r2SCAN run on Al2GaV [I4/mmm, No. 139] finished: magnetization M = 0.00 μ_B/atom
r2SCAN run on LiGe2N3 [Cmc2_1, No. 36] finished: hole effective mass in the heaviest direction = 6.05 m0, separation ΔE between the top valence band and the next lower band at the hole band edge = 0.06 eV, minimum vertical separation between the two lowest conduction bands near the CBM = 1.86 eV, smallest energy separation to the next band among states near the valence band maximum = 0.00 eV
phonons alone in r²SCAN, at 300 K run on fluorite-type Sn2Pt [Fm-3m, No. 225] finished: electron mean free path at room temperature = 14.0 nm
r2SCAN run on Na5TaO5 [C2/c] finished: E_form = -2.20 eV per atom
r2SCAN run on RaSrNb2O7 [Cmc21] finished: mass density = 6.16 g/cm³, cohesive energy of the solid = 6.41 eV per atom
HSE06 run on antiperovskite Sr3SbN [Pm-3m, No. 221] finished: computed Eg^dir = 0.95 eV; vs observed: band gap 1.15 eV (powder, diffuse reflectance)
rev-vdW-DF2 run on Li2B3N3Br2 [P321, No. 150] finished: mass density = 2.53 g/cm³, energy above the convex hull of competing phases = 29 meV per atom
r2SCAN run on NiGdH3 [Cmcm, No. 63] finished: mass density = 7.58 g/cm³, energy above the convex hull of competing phases = 8 meV per atom, cohesive energy of the solid = 3.67 eV per atom, electronic density of states at the Fermi level N(EF) = 0.14 per eV per atom
r²SCAN+rVV10 run on Cd3MgSe4 [P-43m, No. 215] finished: magnetization M = 0.00 μ_B/atom
HSE06 run on SnGa2As2 [Imm2, No. 44] finished: computed band gap = 0.00 eV
r²SCAN+rVV10 run on Ca(N3)2 (calcium azide) [Fddd, No. 70] finished: computed Kane energy at the minimum direct band gap = 0.01 eV
r2SCAN run on AgBiO3 [R-3c] finished: magnetization M = 0.00 μ_B/atom
phonons alone in r²SCAN, at 300 K run on LiPt3Sn2 [R-3m] finished: r2SCAN electron mean free path at room temperature = 11.7 nm
HSE06 run on La2C3N6 [R-3c, No. 167] finished: computed band gap = 4.95 eV
r²SCAN+rVV10 run on Ge2As2Te [Cc] finished: computed Kane energy at the minimum direct band gap = 0.24 eV, computed offset of the absorption edge above Eg = 0.56 eV
r2SCAN run on V2O5 [P4], no spin finished: mass density = 3.37 g/cm³, cohesive energy of the solid = 5.82 eV per atom; vs observed: V2O5 (Pmmn): density 3.4 g/cm³ (given as relative density); V2O5 (orthorhombic, Pmmn): cohesive energy 3802 kJ/mol (atomization energy at 0 K)
r²SCAN+rVV10 run on TlCrSn2Se6 [C2/m] finished: E_form = -0.54 eV per atom
HSE06 run on SnBiSe2Br [C2/m, No. 12] finished: computed Eg^dir = 1.02 eV
r²SCAN+rVV10 run on HgAg2SI2 [Cmc2_1, No. 36] finished: electron effective mass for density of states calculations = 0.27 m0, electron effective mass in the lightest direction = 0.24 m0, largest principal value of the conduction-band effective mass tensor = 0.34 m0, energy separation to the next conduction band at the CBM = 1.13 eV, hole DOS mass = 2.10 m0, mh* along the lightest direction = 1.29 m0
r2SCAN run on Cs2LiPS4 [Fddd] finished: mass density = 2.88 g/cm³, energy above the convex hull of competing phases = -38 meV per atom, cohesive energy of the solid = 3.48 eV per atom
r2SCAN run on AlLiC [F-43m, No. 216] finished: E_form = -0.20 eV per atom
r²SCAN+U run on K3CoO4 [I-43m] finished: magnetization M = 0.00 μ_B/atom
r2SCAN run on KTaP4O13 [P2_12_12_1, No. 19] finished: hydrostatic piezoelectric coefficient dh = 0.0 pC/N, max. piezoelectric shear coefficient d_shear = 1.5 pC/N, max. thickness-shear k² = 0.2 %
PBE run on Cu3Au-type InLa3 finished: cell volume per atom = 32.7 Å³ per atom; vs observed: volume 32.88 Å³/atom (diffraction)
HSE06 run on CaC2O2N2 [R3c] finished: cell volume per atom = 11.2 Å³ per atom
r2SCAN run on IrTcTaSc [F-43m, No. 216] finished: lowest principal value of ρe-ph at room temperature from the r2SCAN functional = 8.44 μΩ cm, resistivity anisotropy ρ_max/ρ_min (r2SCAN) = 1, electrical resistivity due to phonon scattering at 77 K, calculated with Ziman's formula and the r2SCAN functional = 1.09 μΩ cm, temperature coefficient of the phonon-limited resistivity at room temperature in r2SCAN = 0.375 % per K, r2SCAN Drude scattering time τ at room temperature = 75.9 fs, r2SCAN plasma frequency = 2.76 eV
r2SCAN run on AgKC2 [P4/mmm, No. 123] finished: magnetization M = 0.00 μ_B/atom
r2SCAN run on NbK3S4 [R3m, No. 160] finished: mass density = 2.40 g/cm³, cohesive energy of the solid = 4.03 eV per atom
r²SCAN, for the best-conducting or the mean polarisation run on Mg6ScCaB4 [P3m1, No. 156], wavelength: 700, thickness: 10 finished: lowest plasmon energy for the most conductive or the average polarisation = 6.53 eV
r2SCAN run on Tl2Li5 [R-3m, No. 166] finished: magnetization M = 0.00 μ_B/atom
r2SCAN run on LaNi2 [P6/mmm] finished: magnetization M = 0.00 μ_B/atom
r2SCAN run on LuCuGe [P63mc] finished: E_form = -0.71 eV per atom